{"compound": "AsCsSe2", "space_group": "P21/c, no. 14", "method": "r2SCAN+rVV10", "V/N [Å³ per atom]": 36.2, "observed": "AsCsSe2 (Pbca): volume 34.04 Å³/atom (diffraction)"}
{"compound": "AgC2LaO6", "space_group": "R3, no. 146", "method": "r²SCAN", "magnetic moment [μ_B/atom]": 0.00}
{"compound": "half-Heusler RuSbZr", "method": "GGA-PBEsol", "e-ph-limited resistivity at 300 K, minimised over current direction [μΩ cm]": 55.83, "ratio of the largest to the smallest principal resistivity": 1.00, "ρph(77 K) from Ziman's resistivity formula [μΩ cm]": 9.16, "relative temperature coefficient of the electron-phonon resistivity, d(ln ρ)/dT, at 300 K [% per K]": 0.36, "Drude scattering time τ at 300 K [fs]": 5.3, "ħω_p (PBEsol) [eV]": 4.08}
{"compound": "ordered Mg0.25Hg0.75", "space_group": "Pm-3m, no. 221", "method": "r²SCAN", "computed energy gap [eV]": 0.00}